Calculated properties

Calculations on cubic ZnCdGa4O8 [F-43m, #216] with MACE-MPA-0 (machine-learned potential) (remark: without LO-TO splitting) yield an ω_max(Γ) of 701 cm-1.

With DFT-PBEsol, we obtain for trigonal Cd2SSe [P3m1, #156] (using the Hg2SSe cell parameters) (remark: without LO-TO splitting) an ω_max(Γ) of 251 cm-1.

With DFT-PBEsol, we obtain for MgZnO2 [P3m1] (+3% biaxial strain in the (0001) plane) (remark: without LO-TO splitting) an ω_max(Γ) of 513 cm-1.

With PET-OMAD-S (machine-learned potential), we obtain for rhombohedral TaW3 [R-3m, #166] (remark: without LO-TO splitting) an ω_max(Γ) of 208 cm-1.

Calculations on B2AsSb [P3m1] (-2.4% biaxial strain in the (0001) plane, other dimensions held) with DFT-PBEsol (remark: without LO-TO splitting) yield an ω_max(Γ) of 702 cm-1.

With SevenNet-0 (machine-learned potential), we obtain for cubic MgAg4Sn [F-43m, #216] (remark: without LO-TO splitting) an ω_max(Γ) of 243 cm-1.

Calculations on tetragonal GeBiSbSe4 [I-4m2, #119] with DFT (LDA) (remark: without LO-TO splitting) yield an ω_max(Γ) of 136 cm-1.

Calculations on Na2AlBC2 [P-6m2] with DFT-PBEsol (remark: without LO-TO splitting) yield an ω_max(Γ) of 955 cm-1.

Calculations on hexagonal BaAlSi [P-6m2, #187] with AM05 (remark: without LO-TO splitting) yield an ω_max(Γ) of 420 cm-1.

Calculations on rock-salt hafnium carbide [Fm-3m, #225] (under biaxial strain of +2% in the (001) plane) with RPBE (remark: without LO-TO splitting) yield an ω_max(Γ) of 449 cm-1.

With PET-OMat-S (machine-learned potential), we obtain for Pt8PI [P-4] (remark: doubtful: it relaxed to a cell whose proportions differ from the given one's by over 8%; without LO-TO splitting) an ω_max(Γ) of 302 cm-1.

Calculations on Cd4TeSe3 [P-43m] (on the lattice of Hg4TeSe3) with PET-OMat-S (machine-learned potential) (remark: without LO-TO splitting) yield an ω_max(Γ) of 154 cm-1.

When unstrained SiC (3-layer polytype, F-43m) is measured, the highest zone-centre phonon is 795 cm⁻¹ (Raman). Calculations on 4H-silicon carbide [P6_3mc, #186] (under biaxial strain of +1.5% in the (0001) plane) with DFT-PBEsol (remark: without LO-TO splitting) yield an ω_max(Γ) of 892 cm-1.

With SevenNet-0 (machine-learned potential), we obtain for Mn2SSe [R-3m] (+4.5% biaxial strain in the (0001) plane, other dimensions held) (remark: without LO-TO splitting) an ω_max(Γ) of 225 cm-1.

With DFT-PBEsol, we obtain for L12 Ni3Ge (external pressure of 8 GPa) (remark: without LO-TO splitting) an ω_max(Γ) of 320 cm-1.

Calculations on orthorhombic Cd2ZnTe3 [Imm2, #44] (under biaxial strain of -2% in the (010) plane) with PET-MAD-S 1.6 (machine-learned potential) (remark: without LO-TO splitting) yield an ω_max(Γ) of 178 cm-1.

Experimentally, unstrained Si (diamond, Fd-3m) has a highest zone-centre phonon of 520.2 cm⁻¹ (single crystal, 298 K, Raman scattering). Calculations on monoclinic silicon [C2/m, #12] (biaxially strained by +1.6% in the (001) plane, cell otherwise fixed) with PET-OMat-S (machine-learned potential) (remark: without LO-TO splitting) yield an ω_max(Γ) of 509 cm-1.

Calculations on CaCrO4 [I41/amd] (-1.5% biaxial strain in the (001) plane) with DFT-PBE (remark: without LO-TO splitting) yield an ω_max(Γ) of 920 cm-1.

Calculations on trigonal HgSiNBi [P3m1, #156] with optB88-vdW (remark: without LO-TO splitting) yield an ω_max(Γ) of 779 cm-1.

Calculations on cubic PbGe [F-43m, #216] (using the PbSn cell parameters) with PET-OMat-S (machine-learned potential) (remark: without LO-TO splitting) yield an ω_max(Γ) of 126 cm-1.

Experimentally, unstrained InSb (zincblende, F-43m) has a highest zone-centre phonon of 179.6 cm⁻¹ (300 K, polarized micro-Raman). Calculations on wurtzite indium antimonide (biaxially strained by +3% in the (11-20) plane, cell otherwise fixed) with DFT-PBE (remark: without LO-TO splitting) yield an ω_max(Γ) of 156 cm-1.

Calculations on trigonal Cu2InGaO4 [P-3m1, #164] with PBEsol+U (remark: without LO-TO splitting) yield an ω_max(Γ) of 715 cm-1.

With MACE-MPA-0 (machine-learned potential), we obtain for tetragonal EuCaTi2O6 [P4/mmm, #123] (remark: without LO-TO splitting) an ω_max(Γ) of 702 cm-1.

With PET-OMAD-S (machine-learned potential), we obtain for rhombohedral ZrTaC2 [R-3m, #166] (remark: without LO-TO splitting) an ω_max(Γ) of 685 cm-1.

With PET-OMAD-S (machine-learned potential), we obtain for rhombohedral KCd4P3 [R-3m, #166] (biaxially strained by +3% in the (0001) plane, cell otherwise fixed) (remark: without LO-TO splitting) an ω_max(Γ) of 268 cm-1.

Calculations on Sc4GaN5 [I4/mmm] with PET-MAD-S 1.6+D3(BJ) (machine-learned potential) (remark: without LO-TO splitting) yield an ω_max(Γ) of 710 cm-1.

When HgTe (zinc blende, F-43m) is measured, the highest zone-centre phonon is 116 cm⁻¹ (film, 1.5 K, resonant Raman scattering). Calculations on hexagonal mercury telluride [P6_422, #181] with MACE-MPA-0 (machine-learned potential) (remark: without LO-TO splitting) yield an ω_max(Γ) of 124 cm-1.

With MACE-MPA-0 (machine-learned potential), we obtain for orthorhombic HfCoSi4 [Amm2, #38] (remark: without LO-TO splitting) an ω_max(Γ) of 355 cm-1.

Experimentally, unstrained TiO2 (anatase, I41/amd) has a highest zone-centre phonon of 639 cm⁻¹ (powder, Raman). Calculations on anatase titanium dioxide [I4_1/amd, #141] (under biaxial strain of +2.4% in the (001) plane) with DFT-PBE (remark: without LO-TO splitting) yield an ω_max(Γ) of 551 cm-1.

In experiments on unstrained MgO (rocksalt, Fm-3m), the highest zone-centre phonon is 396.5 cm⁻¹ (single crystal, 295 K, infrared reflectance). Calculations on wurtzite MgO [P63mc] (-1.5% biaxial strain in the (11-20) plane) with MACE-MPA-0 (machine-learned potential) (remark: without LO-TO splitting) yield an ω_max(Γ) of 519 cm-1.

With DFT-PBE, we obtain for trigonal BaGaSnH [P3m1, #156] (remark: without LO-TO splitting) an ω_max(Γ) of 1126 cm-1.

Calculations on rhombohedral AlIn3O6 [R3, #146] with MACE-MPA-0 (machine-learned potential) (remark: without LO-TO splitting) yield an ω_max(Γ) of 607 cm-1.